First-principles data

Crystal & Symmetry & Case & Theory & Remark & Result & measured \\
\hline
VSnS2Se2 & Pm & tin-site bismuth (next to 1 S and 5 Se), Bi doping level: 12.5% & PBEsol+DMFT & doubtful: the cells may differ in a second way, such as a distortion that only some of them made, so their differences needn't come from the stated change & largest lasting magnetic moment of any d shell in the paramagnetic regime 1.142 μ_B; largest instantaneous d-shell magnetic moment 2.049 μ_B & - \\
(11-20)-oriented CaAgF3 surface & R3c & 11.9-Å-thick slab & HISS & - & calculated lowest direct bandgap 5.077 eV & - \\
PtCuAl & F-43m & - & PET-OMat-S (machine-learned potential) & without LO-TO splitting & highest Γ-point phonon frequency 257 1/cm & - \\
Ti5Se4 & I4/m & selenium-site phosphorus, 1-in-12 replacement & r²SCAN & - & a 9.670 Å; c-axis lattice parameter 3.498 Å; average nearest-neighbor distance at the 6-coordinate dopant site 2.511 Å; per-atom volume change ΔV/V0 -0.167 % & - \\
AgHg2GaSe2S2 & Fmm2 & - & GGA-PBEsol & - & modulus of rigidity (Hill average) 16.82 GPa; aggregate Young's modulus Y (VRH) 46.14 GPa; highest Γ-point phonon frequency of the simulation cell 309.9 1/cm; energy of mixing ΔE_mix (reference states: AgHg2GaSe4 and AgHg2GaS4, both in space group I-42m) 5.690 meV/atom; Poisson's ratio νH in the Hill approximation 0.371; vL (polycrystal) 3.504 km s⁻¹ & - \\
(0 0 1)-oriented BiGaSe3 surface & P21/m & 20.0-Å-thick slab & HSE & - & electron affinity (EA) 3.71 eV & - \\
ScIrCoB2 & I-4m2 & neutral Ir-on-Co antisite, 25-atom cell & GGA-PBEsol & - & density of states N(E) averaged over approximately EF ± 0.4 eV 0.490 states/eV per atom & - \\
Sc7In & Fm-3m & scandium-site hafnium (next to 2 In and 10 Sc), 1-in-28 replacement & r²SCAN+SOC & doubtful: the average over energy may be far from the value at the Fermi level itself, and can even change the other way & density of states N(E) averaged over approximately EF ± 0.4 eV 1.365 states/eV per atom & - \\
BaIn6Al2 & P4/mmm & - & GGA-PBEsol & - & average volume per atom 25.8 Å^3/atom & - \\
FeTi2Si2 & C2/m & - & LDA & doubtful: the average over energy may be far from the value at the Fermi level itself, and can even change the other way & density of states N(E) averaged over approximately EF ± 0.4 eV 0.685 states/eV per atom & - \\
Hf2ZrTi2S10 & P3m1 & titanium-site iron (site 1 of 2), 1-in-6 replacement & rVV10 & doubtful: the moment doesn't fit the electron count, so bands are partly filled on this k-mesh & calculated energy gap between occupied and unoccupied states 0.000 eV & - \\
La4PtAu3Ge8 & Cm & - & GGA-PBEsol & - & average volume per atom 21.3 Å^3/atom & - \\
(0 0 1)-oriented HfGeO4 surface & P21212 & 11.0-Å-thick slab & MACE-MPA-0 (machine-learned potential) & doubtful: the cell's symmetry or starting geometry may have kept it from a lower structure & specific surface energy 2.59 J/m2 & - \\
Bi2Sb4S4Te5 & - & bismuth-site tin (next to 2 S and 4 Te) in a sheet, 1-in-4 replacement & HISS & - & calculated widest band gap in the vicinity of the Fermi level 0.684 eV; calculated energy gap between occupied and unoccupied states 0.214 eV; maximum spin magnetic moment on a single atom 0.149 μ_B & - \\
ZnCd4SeS4 & P1 & - & GGA-PBEsol & - & E_form -0.64 eV atom⁻¹ & - \\
LuBiO4 & P21/c & (001) surface, 7.6 Å film & HSE & - & IP 7.30 eV & - \\
Au5Ag2In6Sb2 & P1 & neutral indium antisite on the antimony site (4-fold site), 30-atom cell, chemical potentials of the pure elements & PET-OMat-S (machine-learned potential) & - & formation energy E_f -0.49 eV & - \\
Li3PTe2Se2 & Pc & - & BLYP & - & hole effective mass (harmonic mean over directions) 0.939 m_e; energy of mixing ΔE_mix (reference states: Li3PSe4 and Li3PTe4, both in space group Pmn21) 4.363 meV/atom & - \\
(3 1 1)-oriented Ni3In surface & Pm-3m & 5.6-Å-thick slab & HSE & doubtful: the run may have ended in a false, metastable or unconverged electronic or spin state & net spin moment 0.57 Bohr magnetons per atom & - \\
BaSrSnBiO6 & F-43m & - & TPSS & doubtful: the cell and its end members may not have kept one structure & energy of mixing ΔE_mix (reference states: Ba2SnBiO6 and Sr2SnBiO6, both in space group Fm-3m) 1.854 meV/atom & - \\
Fe2Si3 & P-3m1 & iron-site aluminum, 1-in-18 replacement & r²SCAN & - & substitution energy 0.67 eV & - \\
LiTi3O6 & R3 & - & HSE & - & density of states N(E) averaged over approximately EF ± 0.4 eV 0.085 states/eV per atom; spin polarization near the Fermi level 46.85 %; maximum spin magnetic moment on a single atom 0.512 μ_B & - \\
Au5Zn2Ga2 & C2/m & - & MACE-MPA-0 (machine-learned potential) & - & E_form -0.16 eV atom⁻¹ & - \\
RbK3Au2Sb2 & Pm & neutral Rb vacancy, 32-atom cell, from the pure elements & r²SCAN & doubtful: it includes the strain energy of another functional's geometry & formation energy E_f 1.61 eV & - \\
YIr2B2 & Fddd & - & GGA-PBEsol & - & average volume per atom 14.3 Å^3/atom & volume 14.40 Å³/atom (diffraction) \\
Cu2SiSe4 & I-42m & - & r²SCAN & - & average volume per atom 22.1 Å^3/atom & - \\
Pt5SnP & P4/mmm & neutral vacancy on the tin sublattice, 28-atom cell, chemical potentials of the pure elements & PET-MAD-S 1.6 (machine-learned potential) & - & formation energy E_f 2.03 eV & - \\
NiAs-type SnCu & - & copper-site gallium, 1-in-16 replacement & GGA-PBEsol & doubtful & density of states N(E) averaged over approximately EF ± 0.4 eV 0.326 states/eV per atom & - \\
MoNiB2 & - & (001) thin film, ≈13-Å-thick layer with the outermost Ni substituted by Ir, indices in the ordered crystal's lattice basis & vdW-DF & - & density of states N(E) averaged over approximately EF ± 0.2 eV 0.391 states/eV per atom & - \\
NiCu2Zn3 & P4/mmm & - & GGA-PBEsol & - & E_form -0.15 eV atom⁻¹ & - \\
Mn2Ir2Ni5 & C2/m & - & LAK & - & net spin moment 1.45 Bohr magnetons per atom & - \\
Be2Mg5ZnS8 & C2 & - & r²SCAN & - & average volume per atom 19.9 Å^3/atom & - \\